Calculated properties

Formula & Symmetry & System & Theory & Remark & Net magnetic moment [μB per atom] & measured \\
\hline
TaNbVO$_{6}$ & Cm, No. 8 & all spins aligned parallel & r²SCAN & - & 0.33 & - \\
CuSO$_{4}$ & I$\bar{4}$, No. 82 & fixed AgSO$_{4}$ cell & HSE & doubtful: the cells may be in different spin or electronic states, so their differences needn't come from the stated change & 0.17 & - \\
LiEuBi & P6$_{3}$/mmc, No. 194 & - & MGGAC & - & 2.33 & - \\
MgVO$_{2}$ & C2/m, No. 12 & - & r²SCAN & - & 0.00 & - \\
LaCoGe & P4/nmm, No. 129 & antiferromagnetic order between adjacent (001) planes & r²SCAN & doubtful: it relaxed to a cell whose proportions differ from the given one's by over 8% & 0.00 & - \\
FeIr2Zn & R-3m & spins up-up-down-down & r²SCAN & - & 0.00 & - \\
Co$_{5}$Ni$_{3}$Pt$_{2}$ & Amm2, No. 38 & +4.5% shear, axes [010] and [001] & HSE & - & 1.35 & - \\
Sn$_{2}$CoN$_{2}$ & I4/mmm, No. 139 & - & r²SCAN & doubtful & 0.49 & - \\
Mn$_{5}$Si$_{2}$Al & I4/mmm, No. 139 & fixed Mn$_{5}$Ga$_{2}$Al cell & HSE & - & 1.98 & - \\
Cr$_{2}$Ni$_{2}$AgAu$_{3}$ & Fmmm, No. 69 & - & DFT-LDA & - & 1.02 & - \\
Pb$_{2}$FeBiO$_{6}$ & Fm$\bar{3}$m, No. 225 & fixed Ba$_{2}$FeBiO$_{6}$ cell & GGA-PBEsol & - & 0.30 & - \\
cubic BaFeO3 & Pm-3m & +1.2% uniaxial strain along [001] & TPSS & - & 0.71 & unstrained BaFeO3 (cubic perovskite, Pm-3m): saturation moment per atom = 0.7 μB (powder, in a saturating field, magnetisation) \\
antifluorite K2ReCl6 & Fm-3m & - & GGA-PBEsol & not the ground state & 0.33 & - \\
Co$_{4}$Ni & Immm, No. 71 & +0.8% (100) biaxial strain & BEEF-vdW & - & 1.47 & - \\
Ti$_{2}$Co$_{2}$Pd$_{2}$GaAl & P$\bar{4}$m2, No. 115 & - & GGA-PBEsol & - & 0.13 & - \\
MgLa$_{2}$CoO$_{6}$ & R$\bar{3}$, No. 148 & [0001] axis strained uniaxially by -0.8% & SOGGA11 & - & 0.10 & - \\
Co$_{3}$AuAl$_{4}$ & P3m1, No. 156 & - & r²SCAN+rVV10 & - & 0.60 & - \\
CrSiO3 & Pmma & lattice fixed to that of ZnSiO3 & SOGGA & - & 0.80 & - \\
WCr$_{2}$PtC & P4/mmm, No. 123 & -0.5% (001) biaxial strain & r²SCAN & - & 0.00 & - \\
Mn2IrCo2CuAl2 & Fmm2 & - & GGA-PBEsol & - & 1.02 & - \\
Mg2VTaN4 & P2/m & - & HSE & - & 0.00 & - \\
Sc$_{5}$Co$_{4}$Ga & P4/mmm, No. 123 & [100] axis strained uniaxially by +0.8% & GGA-PBEsol & - & 0.04 & - \\
TbPtC$_{2}$ & Amm2, No. 38 & - & r²SCAN & doubtful: the cells may be in different spin or electronic states, so their differences needn't come from the stated change & 1.46 & - \\
Mn2RhSe4 & C2/m & spins 120° spiral & AM05 & - & 0.00 & - \\